At the HSE level, AlB2-type niobium diboride shows a compression modulus of 310 GPa.
According to GGA-PBEsol, La2FeIrPd2Sb4 [P4mm] (1 + 1 superlattice) has an average volume per atom of 21 A^3/atom.
According to HSE, T-yttrium tantalate has a median energy of optical excitations of 10.50 eV.
At the GGA-PBEsol level, BaPdRuSi2 [I-4m2] shows a computed bandgap energy of 0.0 eV.
Measurements on GaN (hexagonal, P63mc) find a bulk modulus of 188 GPa. At the PET-MAD-S 1.6 (machine-learned potential) level, zinc-blende GaN [F-43m] shows a compression modulus of 189 GPa.
As measured, CuGaS2 (I-42d) has a volume of 18.72 Å³/atom (diffraction). According to PBEsol+D3(BJ), chalcopyrite copper gallium sulfide [I-42d] has an average volume per atom of 18 A^3/atom.
At the r²SCAN level, CoNiPt2 [Pmmm] (2 + 2 superlattice) shows a density of states within about 0.4 eV of the Fermi energy of 0.932 states/eV per atom, a spin polarization near the Fermi level of -61.15 % and a largest atomic spin magnetic moment of 2.147 μB.
At the r²SCAN+rVV10 level, trigonal MoTiS2Te2 [P3m1] shows a volumetric mass density of 5.720 g/cm³, an average nearest-neighbor distance of 2.533 Å, a length of lattice vector a of 3.439 Å, a lattice parameter c of 13.13 Å and an average distance d_avg from Te to the 3 nearest atoms of 2.752 Å.
According to vdW-DF-cx, tetragonal VSc2PO8 [I-4m2] (1 + 1 superlattice) (remark: doubtful: it includes the strain energy of another functional's geometry) has a formation energy of -3.1 eV atom⁻¹.
According to GGA-PBEsol, tetragonal SnBaN2 [I-42d] has a CBM effective mass of 0.28 m_e.
In experiments on SnCo2Mn (Fm-3m), the saturation moment per atom is 1.24 μB (low temperature compared to Tc, SQUID magnetometry). At the GGA-PBEsol level, tetragonal SnCo2Mn [P4/mmm] shows a total magnetic moment per atom of 1.3 μ_B/atom.
According to HISS, hexagonal Pt2B [P6_3/mmc] has a computed bandgap energy of 0.0 eV.
At the r²SCAN level, monoclinic BiK2SbS2Te2 [Pm] (1 + 1 superlattice) (remark: doubtful: it includes the strain energy of another functional's geometry) shows a formation energy of -0.7 eV atom⁻¹.
According to HSE, orthorhombic HgAuCsTeSe [Pmma] (2 + 2 superlattice) has a computed bandgap energy of 1.9 eV.
Experiment gives Bi2O3 (β (tetragonal)) a Young's modulus of 90 GPa (490 nm film on fused quartz, (021) oriented, nanoindentation). At the r²SCAN level, Bi2O3 [P-3m1] shows a GH of 31.55 GPa, a modulus of elasticity (Hill average) of 87.49 GPa, a stiffness matrix element C11 of 193.2 GPa, a stiffness matrix element C12 of 124.1 GPa, a stiffness matrix element C13 of 98.72 GPa and a stiffness matrix element C33 of 148.7 GPa.
According to vdW-DF3-opt2, tetragonal HgCdSe2 [P-4m2] (1 + 1 superlattice) has an average volume per atom of 29 A^3/atom.
At the GGA-PBEsol level, TaNbCr2C2 [P3m1] shows an average volume per atom of 12 A^3/atom.
At the GGA-PBEsol level, orthorhombic ZnMgSrBaN [Pmm2] (2 + 2 superlattice) shows a formation energy of -0.3 eV atom⁻¹.
At the SevenNet-l3i5 (machine-learned potential) level, trigonal Co2TiAsP [P3m1] (1 + 1 superlattice) shows a GH of 39.79 GPa, a modulus of elasticity (Hill average) of 110.0 GPa, a Γ-point frequency of the computational cell's topmost phonon branch of 387.5 cm^-1, a νH of 0.383, a longitudinal sound speed in the polycrystalline material of 5.695 km s⁻¹ and a shear sound speed (polycrystalline) of 2.481 km s⁻¹.
According to r²SCAN, a 2D form of BiHfTe has a density of states within about 0.2 eV of the Fermi energy of 0.439 states/eV per atom.
At the r²SCAN level, orthorhombic Ga2PdLa [Cmcm] shows a density of states within about 0.4 eV of the Fermi energy of 0.605 states/eV per atom.
According to SevenNet-0 (machine-learned potential), rhombohedral GaAlZnCoSc4 [R3m] (1 + 1 superlattice) has a formation energy of -0.5 eV atom⁻¹.
As measured, Cr2Ta (Fd-3m) has a formation enthalpy of -0.09323 eV/atom (298 K, heat capacity combined with earlier thermochemical measurements). At the LDA level, C15 Cr2Ta (remark: doubtful: it includes the strain energy of another functional's geometry) shows a formation energy of -0.1 eV atom⁻¹.
According to PBEsol+DMFT, CoPtNi [P-6m2] has a largest paramagnetic-state d-shell local moment at long times of 1.443 μB, a largest unscreened (instantaneous) d-shell local moment of 1.835 μB and a mass enhancement factor of 2.824.
According to PET-OMAD-S (machine-learned potential), monoclinic PbSnCa2AsP [Pm] (2 + 2 superlattice) has an average volume per atom of 27 A^3/atom.
At the r²SCAN level, tetragonal Cd2Zn2SSeTe2 [P-4] (2 + 2 superlattice) (remark: doubtful) shows a direction-averaged hole mass mh (harmonic mean) of 0.276 m_e.
At the r²SCAN level, Ti2Fe2Ni2GaAl [P-4m2] shows a computed bandgap energy of 0.0 eV.
According to r²SCAN, cubic FeAlLa2O6 [Fm-3m] (1 + 1 superlattice) (remark: doubtful: the result may owe much to the strain of another method's geometry) has a largest atomic spin magnetic moment of 4.074 μB.
According to optB88-vdW, cubic CoTi [Pm-3m] has a total magnetic moment per atom of 0.2 μ_B/atom.
According to PBEsol+DMFT, tetragonal Al2Co3Ni [P4/mmm] has a largest paramagnetic-state d-shell local moment at long times of 0.497 μB, a largest unscreened (instantaneous) d-shell local moment of 1.458 μB and a mass enhancement factor of 1.971.
At the OFR2 level, tetragonal BiSmO2Br2 [P4mm] (1 + 1 superlattice) shows a total magnetic moment per atom of 0.8 μ_B/atom.
According to PBEsol+D3, Zn2C [Fm-3m] has a GH of 70.93 GPa, a modulus of elasticity (Hill average) of 180.8 GPa, a stiffness matrix element C11 of 301.7 GPa, a stiffness matrix element C12 of 49.51 GPa, a stiffness matrix element C44 of 47.29 GPa and a νH of 0.274.